Simulation summary

Compound, Space group, System, Method, Remark, Result, experiment
SnSiO4, "Cmmm, orthorhombic", -1% uniaxial strain along [001], r2SCAN meta-GGA, -, strain energy per atom 1.349 meV atom⁻¹; uniaxial normal stress (compression negative) -4.120 GPa, -
AlB2-type MgB2, P6/mmm, +3% shear strain between [1-100] and [11-20], HSE06 hybrid DFT, -, calculated energy gap 0.00 eV, "unstrained MgB2 (P6/mmm): band gap 0 eV (a metal, no gap)"
Sc2Pt2BiSb, "P-4m2, tetragonal", -, PET-OMAD-S (machine-learned potential), -, shear sound speed (polycrystalline) 2.227 km/s; Debye temperature ΘD from the average sound velocity 266.0 K, -
Ba2BiNbO6, "C2/m, monoclinic", -, DD-RSH-CAM, -, calculated lowest direct band-gap energy E_dir 3.796 eV, "Ba2BiNbO6 (double perovskite, R-3): smallest direct gap 3.24 eV (film, UV-vis transmission and reflection)"
Na2SnTeO6, "R3, rhombohedral", -, r2SCAN+D3(BJ)-ATM, -, volume per atom 12.8 Å³/atom, Na2SnTeO6 (P21/c): volume 11.35 Å³/atom (diffraction)
Tl2H2I3Br, "Fmm2, orthorhombic", "+1% biaxial strain in the (001) plane, other dimensions held", r2SCAN meta-GGA, -, strain energy per atom 0.647 meV atom⁻¹; half-trace of the in-plane stress tensor (compression negative) 0.306 GPa, -
Mg2Ta2O7, "C2/m, monoclinic", -, HSE06 hybrid DFT, -, calculated energy gap 5.66 eV, -
Zn3Se2Te, "P3m1, trigonal", -, r2SCAN-L, -, conduction-band effective mass 0.12 mₑ, -
ZnInPS, "R3m, rhombohedral", on the lattice of ZnGaPS, DD-RSH-CAM, -, calculated lowest direct band-gap energy E_dir 2.154 eV, -
CdZn4SeTe4, "R3m, rhombohedral", -2.4% biaxial strain in the (10-10) plane, DFT (PBEsol), -, volume per atom 27.2 Å³/atom, -
InGa2AlSb2As2, "Cm, monoclinic", -, PBE0+SOC, without LO-TO splitting, maximum zone-center phonon frequency (no LO-TO splitting) 341 cm^-1, -
Au2GeSTe2, "P3m1, trigonal", -, HSE06 hybrid DFT, -, calculated energy gap 0.00 eV, -
aluminum nitride, -, "+2% uniaxial strain along [0001], other dimensions held", r2SCAN meta-GGA, -, average nearest-neighbor distance ⟨dNN⟩ 1.896 Å; minimum first-shell coordination distance d_min of N 1.896 Å; longest center-to-vertex distance in the N coordination polyhedron 1.920 Å, -
Fe2GaV, "Fm-3m, cubic", -2.25% biaxial strain in the (001) plane, r2SCAN meta-GGA, -, half-trace of the in-plane stress tensor (compression negative) -11.00 GPa, -
Zr2TaB6, P6/mmm, -, SevenNet-0 (machine-learned potential), -, G_VRH 94.85 GPa; modulus of elasticity (Hill average) 254.5 GPa; elastic tensor component C11 424.1 GPa; elastic tensor component C12 223.7 GPa; elastic tensor component C13 189.0 GPa; elastic tensor component C33 369.8 GPa, -
MgSiS3, "R-3, rhombohedral", -, PET-OMat-S+D3(BJ) (machine-learned potential), -, G_VRH 47.20 GPa; modulus of elasticity (Hill average) 120.0 GPa; elastic tensor component C11 164.4 GPa; elastic tensor component C12 62.63 GPa; elastic tensor component C13 47.38 GPa; elastic tensor component C33 146.4 GPa, -
NbNi2Si3, "P-4m2, tetragonal", -, DFT-LDA, -, average DOS within approximately ±0.2 eV of the Fermi level 0.529 states/eV per atom, -
InGa3Al4As8, R3m, -, MVS, -, conduction-band effective mass 0.35 mₑ, -
B4N3P, Cm, -1% biaxial strain in the (001) plane, r2SCAN meta-GGA, -, calculated lowest direct band-gap energy E_dir 1.197 eV, -
Ti4NO, "P2/m, monoclinic", -, MACE-MPA-0 (machine-learned potential), without LO-TO splitting, maximum zone-center phonon frequency (no LO-TO splitting) 458 cm^-1, -
BaCuO2, Cmmm, -, HSE06 hybrid DFT, -, volume per atom 15.1 Å³/atom, -
2H delafossite silver aluminum oxide, -, +1% biaxial strain in the (0001) plane, r2SCAN0, -, calculated lowest direct band-gap energy E_dir 5.264 eV, -
Na8Se3S, Pm-3m, -, PET-OMAD-S (machine-learned potential), -, formation energy from the elements -1.04 eV atom⁻¹, -
Au2In, "Fd-3m, cubic", -, OFR2, -, average DOS within approximately ±0.2 eV of the Fermi level 0.432 states/eV per atom, -
CsCl-type PtAl, -, -, DFT-LDA, -, average DOS within approximately ±0.4 eV of the Fermi level 0.339 states/eV per atom, -
CrTiSi3C5, "P3m1, trigonal", -, DFT (PBEsol), -, G_VRH 86.74 GPa; modulus of elasticity (Hill average) 227.6 GPa; elastic tensor component C11 376.4 GPa; elastic tensor component C12 125.7 GPa; elastic tensor component C13 109.1 GPa; elastic tensor component C33 374.4 GPa, -
Pb3CdSTe3, "R3m, rhombohedral", -, PET-MAD-S 1.6 (machine-learned potential), -, lowest zone-center optical phonon frequency (negative if imaginary) 32.18 cm^-1, -
RbMgAs3O6, R3, -, DFT (PBEsol), -, B0 20 GPa, -
AgAuZnCl4, I-4, -, HISS, doubtful: it includes the strain energy of another functional's geometry, "E_mix (ref. Ag2ZnCl4 and Au2ZnCl4, both I-4) -1.768 meV atom⁻¹", -
NbZnI4, "C2/m, monoclinic", -, HSE06+D3(BJ), -, volume per atom 29.3 Å³/atom, -
CaMn2As2, "P-3m1, trigonal", -, SevenNet-l3i5 (machine-learned potential), not the ground state, volume per atom 19.4 Å³/atom, -
LiKSO4, I-4, -, TM, -, conduction-band effective mass 0.63 mₑ, -